{"compound": "SrCdZnAs2", "space_group": "P3m1", "system": "+3% (0001) biaxial strain", "method": "DFT (PBEsol)", "lowest optical phonon at the zone centre (negative if imaginary) [cm⁻¹]": 58.63}
{"compound": "CuGaCr2Se6", "space_group": "R3", "system": "uniaxial strain ε = +1% along [0001]", "method": "DFT (PBEsol)", "mean transverse strain [%]": -0.156}
{"compound": "Hf4Ni7Ge6", "space_group": "Im-3m", "system": "+4.5% (001) biaxial strain", "method": "r2SCAN meta-GGA", "density [g/cm³]": 10.30, "mean distance to the nearest neighbour [Å]": 2.514, "shortest distance from Ni to its first shell of neighbours [Å]": 2.403, "longest distance from Ni to its first shell of neighbours [Å]": 2.587, "strain normal to the (001) plane [%]": -4.382}
{"compound": "open-framework Si (Si24)", "system": "+1.5% (100) biaxial strain", "experimental value": "unstrained Si (Cmcm): smallest direct gap 1.39 eV (powder, optical absorption edge)", "method": "HSE06@PBE", "calculated smallest direct gap [eV]": 1.217}
{"compound": "ZrHf2TiO8", "space_group": "C222", "method": "TPSS", "remark": "doubtful: it includes the strain energy of another functional's geometry", "formation energy [eV/atom]": -3.42}
{"compound": "Ti5SnP6", "space_group": "C2/m", "method": "SevenNet-0 (machine-learned potential)", "shear modulus (Hill average) [GPa]": 46.98, "Young's modulus (Hill average) [GPa]": 121.8}
{"compound": "FeCo2Ni", "space_group": "P4mm", "method": "revTPSS", "density of states within about 0.2 eV of the Fermi level [states/eV per atom]": 0.791, "mean Fermi velocity [10⁵ m/s]": 3.569, "spin polarisation near the Fermi level [%]": -61.36, "largest spin moment on one atom [μB]": 2.654}
{"compound": "Al4AsN3", "space_group": "P-43m", "method": "DFT (PBE)", "formation energy [eV/atom]": -0.79}
{"compound": "Zr6NiTe2", "space_group": "P-62m", "method": "optB88-vdW", "density of states within about 0.2 eV of the Fermi level [states/eV per atom]": 0.587}
{"compound": "Mn2PtNi", "space_group": "Pmmm", "method": "DFT-LDA", "remark": "doubtful; without LO-TO splitting", "highest zone-center phonon frequency [cm-1]": 295}
{"compound": "ZrMoCu6", "space_group": "Pmm2", "method": "MACE-MPA-0 (machine-learned potential)", "formation energy [eV/atom]": 0.07}
{"compound": "Hf8N5", "space_group": "P-4m2", "method": "rSCAN", "remark": "doubtful: it includes the strain energy of another functional's geometry", "formation energy [eV/atom]": -1.58}
{"compound": "PbGeSeS3", "space_group": "P1", "method": "DFT (PBE)", "volume [Å³/atom]": 30.2}
{"compound": "Zn2SnGeO6", "space_group": "C2/m", "system": "+2% uniaxial strain along [001], other dimensions held", "method": "PET-MAD-S 1.6 (machine-learned potential)", "energy relative to the unstrained cell [meV/atom]": 3.582, "uniaxial stress, positive in tension [GPa]": 4.956}
{"compound": "LiNiBO3", "space_group": "Cc", "method": "PBE+U", "formation energy [eV/atom]": -2.22}
{"compound": "Cu5NiSn2", "space_group": "Pmm2", "method": "r2SCAN meta-GGA", "density of states within about 0.2 eV of the Fermi level [states/eV per atom]": 0.327}
{"compound": "In2Ga3AsN4", "space_group": "P1", "system": "under uniaxial strain of +2.4% in the [001] direction, other dimensions fixed", "method": "GFN1-xTB (tight binding)", "energy relative to the unstrained cell [meV/atom]": 3.887, "uniaxial stress, positive in tension [GPa]": 3.228}
{"compound": "SnGeTe2", "space_group": "P4/mmm", "system": "(100) plane strained biaxially by +2%, remaining dimensions unchanged", "method": "PET-OMat-S (machine-learned potential)", "lowest optical phonon at the zone centre (negative if imaginary) [cm⁻¹]": -112.8}
{"compound": "wurtzite AlSb", "space_group": "P63mc", "system": "-2.25% biaxial strain in the (10-10) plane", "method": "r2SCAN meta-GGA", "energy relative to the unstrained cell [meV/atom]": 11.34, "mean in-plane stress, positive in tension [GPa]": -2.778}
{"compound": "In3GaP4", "space_group": "P-43m", "system": "uniaxial strain ε = -1% along [110]", "experimental value": "In0.75Ga0.25P (P63mc): band gap 1.6 eV (nanostructure, 10 K, photoluminescence assigned to band-to-band emission)", "method": "r2SCAN meta-GGA", "calculated smallest direct gap [eV]": 1.030}
{"compound": "Hf2PtS5Se", "system": "nanosheet", "method": "SCAN", "calculated band gap [eV]": 1.44}
{"compound": "MnP-type NiSi", "space_group": "Pnma", "system": "uniaxial strain ε = -2% along [001]", "experimental value": "unstrained NiSi (Pnma): volume 12.09 Å³/atom (diffraction)", "method": "DFT (PBE)", "volume [Å³/atom]": 12.1}
{"compound": "TaTiC2", "space_group": "P4/mmm", "system": "at 5 GPa", "method": "PET-OMat-S (machine-learned potential)", "volume [Å³/atom]": 10.6}
{"compound": "InAl2P3", "space_group": "I-4m2", "method": "GFN1-xTB (tight binding)", "bulk modulus [GPa]": 70}
{"compound": "anti-Ruddlesden-Popper Ca4Sb2O", "space_group": "I4/mmm", "method": "PBE+D3(BJ)", "mean electron effective mass [m_e]": 0.19}
{"compound": "Al4C2Sn", "space_group": "R3m", "method": "DFT (PBE)", "volume [Å³/atom]": 15.8}
{"compound": "Cs2CdSeSO6", "space_group": "R-3m", "system": "R-3m configuration, 100% heteroatomic pairs", "method": "DFT (PBEsol)", "volume [Å³/atom]": 17.9}
{"compound": "rock-salt CdTe", "space_group": "Fm-3m", "system": "-0.5% biaxial strain in the (001) plane", "method": "DFT-LDA", "remark": "doubtful", "density of states at the Fermi level [states/eV per atom]": 0.506}
{"compound": "AgInBi2", "space_group": "P-6m2", "method": "MACE-MPA-0 (machine-learned potential)", "volume [Å³/atom]": 29.5}
{"compound": "HgCu7S6Te2", "space_group": "P3m1", "method": "SevenNet-0 (machine-learned potential)", "remark": "without LO-TO splitting", "highest zone-center phonon frequency [cm-1]": 330}
{"compound": "InB4N4P", "space_group": "R3m", "method": "DFT-LDA", "calculated band gap [eV]": 0.00}
{"compound": "Cs2TiF6", "space_group": "P-3m1", "method": "r2SCAN meta-GGA", "bulk modulus [GPa]": 27}